Simulation summary

NiO in P42/mmc; GGA-PBEsol; lowest zone-center optical phonon frequency (negative if imaginary) 215.8 1/cm
cubic Rb2S, -3% (001) biaxial strain; r²SCAN; lowest zone-center optical phonon frequency (negative if imaginary) 80.90 1/cm
ZrAl2SrO6 in R32; r²SCAN; lowest zone-center optical phonon frequency (negative if imaginary) -220.3 1/cm
GeTeO4 in Cmmm; SevenNet-l3i5 (machine-learned potential); lowest zone-center optical phonon frequency (negative if imaginary) 48.31 1/cm
PbSnSi6 in P-42m; LDA; lowest zone-center optical phonon frequency (negative if imaginary) 55.15 1/cm
ordered Zr0.75Hf0.25O2 in P-4m2, +2.25% (001) biaxial strain; MACE-MPA-0 (machine-learned potential); lowest zone-center optical phonon frequency (negative if imaginary) -76.22 1/cm
PbAl2HfO6 in Imm2; MACE-MPA-0+D3(BJ) (machine-learned potential); lowest zone-center optical phonon frequency (negative if imaginary) -176.0 1/cm
NbAlO4 in P2/c; WC; lowest zone-center optical phonon frequency (negative if imaginary) 156.4 1/cm
HgZn3Se2Te2 in Pmm2; PET-MAD-S 1.6+D3(BJ) (machine-learned potential); lowest zone-center optical phonon frequency (negative if imaginary) 25.96 1/cm
TiO2 in P3221, +2.4% biaxial strain in the (11-20) plane, other dimensions held; GGA-PBEsol; lowest zone-center optical phonon frequency (negative if imaginary) 90.72 1/cm; relative permittivity εr (electronic contribution, averaged over directions) 3.691; long-wavelength refractive index n∞ averaged over polarisation directions 1.921 [lab value: unstrained TiO2 (phase not stated): refractive index 2.58; unstrained TiO2 (rutile, P42/mnm): electronic permittivity 7 (single crystal, direction not clearly stated)]
Ga2InAs2Sb in Imm2; PET-OMat-S (machine-learned potential); lowest zone-center optical phonon frequency (negative if imaginary) 49.16 1/cm
BN in P-6m2, +3% (0001) biaxial strain, out-of-plane dimension fixed; GFN1-xTB (tight binding); lowest zone-center optical phonon frequency (negative if imaginary) 13.16 1/cm
TaTi3HfN5 in R3m; SevenNet-l3i5 (machine-learned potential); lowest zone-center optical phonon frequency (negative if imaginary) 64.72 1/cm
Co2Ag in P-3m1; GGA-PBE; lowest zone-center optical phonon frequency (negative if imaginary) 66.10 1/cm
BaAl2B2O7 in R32, -1.5% biaxial strain in the (0001) plane; GGA-PBEsol; lowest zone-center optical phonon frequency (negative if imaginary) 18.17 1/cm; relative permittivity εr (electronic contribution, averaged over directions) 2.542; long-wavelength refractive index n∞ averaged over polarisation directions 1.594; extraordinary minus ordinary refractive index -0.072 [lab value: unstrained BaAl2B2O7 (R32): electronic permittivity 2.46 (in the basal plane, square of the refractive index at the longest measured wavelength)]
Al3Ga2YN6 in Cm; PET-OMat-S (machine-learned potential); lowest zone-center optical phonon frequency (negative if imaginary) 100.8 1/cm
ordered InSe0.75S0.25 in Pm; SevenNet-l3i5+D3(BJ) (machine-learned potential); lowest zone-center optical phonon frequency (negative if imaginary) 31.73 1/cm
GeZnO2 in P3m1; SevenNet-l3i5 (machine-learned potential) (remark: doubtful: it relaxed to a cell whose proportions differ from the given one's by over 8%); lowest zone-center optical phonon frequency (negative if imaginary) 56.58 1/cm
Al3SbAs2 in Imm2; GGA-PBEsol; lowest zone-center optical phonon frequency (negative if imaginary) 71.63 1/cm
PtMg2Li in Fm-3m, +1% (111) biaxial strain; GGA-PBE; lowest zone-center optical phonon frequency (negative if imaginary) 143.9 1/cm
LiBiTeO6 in Imma; PET-MAD-S 1.6+D3(BJ) (machine-learned potential); lowest zone-center optical phonon frequency (negative if imaginary) -218.4 1/cm
LuLiO2 in R-3m; MACE-MPA-0 (machine-learned potential); lowest zone-center optical phonon frequency (negative if imaginary) 85.36 1/cm
InLuSi2O7 in C2; MACE-MPA-0 (machine-learned potential); lowest zone-center optical phonon frequency (negative if imaginary) 99.04 1/cm
Ni2PtTiSi4 in Pm; PET-OMat-S (machine-learned potential) (remark: doubtful: it relaxed to a cell whose proportions differ from the given one's by over 8%); lowest zone-center optical phonon frequency (negative if imaginary) 107.8 1/cm